DFT results

optB88-vdW gives Br in I4/mmm a volume of 29.8 Å^3/atom. As measured, Br (Cmce) has a volume of 32.99 Å³/atom (170 K, diffraction).

PBEsol gives InB3N4 in Amm2 (-0.75% isotropic strain within the (010) plane) a direction-averaged hole mass mh (harmonic mean) of 0.538 mₑ, an E(ε) − E(0) of 1.580 meV atom⁻¹ and a mean biaxial stress (tension positive) of -3.280 GPa.

MACE-MPA-0 (machine-learned potential) gives MoZr2N in Immm a lowest optical phonon frequency at Γ (imaginary shown as negative) of 107.3 cm⁻¹.

PBEsol gives In2PSb in P3m1 a VRH shear modulus G of 22.84 GPa, an aggregate Young's modulus Y (VRH) of 59.66 GPa, a single-crystal elastic constant C11 of 82.43 GPa, a single-crystal elastic constant C12 of 39.38 GPa, a single-crystal elastic constant C13 of 28.86 GPa and a single-crystal elastic constant C33 of 102.8 GPa.